Computed values

compound & symmetry & system & theory & mean atomic volume [Å^3/atom] & lab value \\
\hline
trigonal Hg$_{4}$S$_{2}$SeTe & P3m1 & ε$_{biax}$ = -2% in the (11$\bar{2}$0) plane & GGA-PBE & 29.8 & - \\
orthorhombic Ba$_{2}$ScNbO$_{6}$ & Amm2 & - & MACE-MPA-0 (machine-learned potential) & 14.7 & - \\
BaFe2P4 & Fddd & - & GGA-PBE & 17.5 & - \\
KOs2S6 & Fd-3m & - & r2SCAN+rVV10 & 23.3 & - \\
Ca3Mn2O7 & Cmcm & -1.2% biaxial strain in the (001) plane & GGA-PBEsol & 10.8 & unstrained Ca3Mn2O7 (Cmcm): volume = 11.21 Å³/atom (diffraction) \\
hexagonal MoP & P6$_{3}$/mmc & ε$_{biax}$ = -1.5% in the (10$\bar{1}$0) plane & PET-MAD-S 1.6 (machine-learned potential) & 14.1 & unstrained MoP (P-6m2): volume = 14.35 Å³/atom (diffraction) \\
AlNbO4 & P-4m2 & at 5 GPa & vdW-DF & 10.1 & - \\
Zn3S2Se & I-4m2 & -1.5% biaxial strain in the (001) plane & LDA & 19.5 & - \\